Calculated properties

Within r2SCAN, V₄SnSe₈ (space group C2/m, No. 12) is found to have a net magnetization of 0.00 μB/atom. CrMn2CoN (space group P4/mmm) was studied in r2SCAN, where its net magnetization equals 1.19 μB/atom. CuAsBrCl₆ (space group P1, No. 1) was studied in r²SCAN+U+rVV10, where its net magnetization equals 0.00 μB/atom. Rh₄MnCa₂P₃ (space group P4̄m2, No. 115) was studied in r2SCAN, where its net magnetization equals 0.00 μB/atom. Within r²SCAN+U, Ba3CoNb2O9 (space group P-3m1) is found to have a net magnetization of 0.00 μB/atom. In experiments on Ba3CoNb2O9 (P-3m1), the saturation moment per atom is 0.1 μB (powder, in a saturating field, 0.5 K, SQUID magnetometry). Within r2SCAN, V2NiPt9 (space group P4/mmm) is found to have a net magnetization of 0.14 μB/atom. Within r2SCAN, ZnRh₂Ni₈ (space group C2/m, No. 12) is found to have a net magnetization of 0.64 μB/atom. Pt₂MgCuO₆ (space group Cmmm, No. 65) was studied in r2SCAN, where its net magnetization equals 0.00 μB/atom. GdRh3 (space group P63/mmc) was studied in r2SCAN, where its net magnetization equals 1.74 μB/atom. Within r²SCAN+U, lammerite (Cu3(AsO4)2) (space group P21/c) is found to have a net magnetization of 0.08 μB/atom. CrMnZn (space group Imm2) was studied in r2SCAN, where its net magnetization equals 0.09 μB/atom. Within r2SCAN, In₂NiCoLa₆ (space group P1̄, No. 2) is found to have a net magnetization of 0.00 μB/atom. MnPbSrCl₆ (space group P3̄1c, No. 163) was studied in r²SCAN+U+rVV10, where its net magnetization equals 0.00 μB/atom. Within r²SCAN+rVV10, RuFr₂Cl₆ (space group Fm3̄m, No. 225) is found to have a net magnetization of 0.22 μB/atom. RhLa₄LiO₈ (space group Cmmm, No. 65) was studied in r2SCAN, where its net magnetization equals 0.00 μB/atom. SnRh₂LaSb (space group P4/nmm, No. 129) was studied in r2SCAN, where its net magnetization equals 0.00 μB/atom. Within r²SCAN+U, CeCo(PO4)2 (space group C2/m) is found to have a net magnetization of 0.00 μB/atom. CrCsSe₃ (space group P1̄, No. 2) was studied in r²SCAN+rVV10, where its net magnetization equals 0.00 μB/atom. Pu₂MgK₃O₉ (space group P3̄m1, No. 164) was studied in r2SCAN, where its net magnetization equals 0.07 μB/atom. Within r2SCAN, NbVFe (space group Amm2) is found to have a net magnetization of 0.00 μB/atom. Within r²SCAN+rVV10, RhRb₂Cl₆ (space group Fm3̄m, No. 225) is found to have a net magnetization of 0.11 μB/atom. Within r²SCAN+U, MnMgO₄ (space group C222₁, No. 20) is found to have a net magnetization of 0.17 μB/atom. Li3Ni(AsO4)(CO3) (space group P21/m) was studied in r²SCAN+U, where its net magnetization equals 0.00 μB/atom. VNa₅Cl₈ (space group Cmmm, No. 65) was studied in r²SCAN+U+rVV10, where its net magnetization equals 0.14 μB/atom.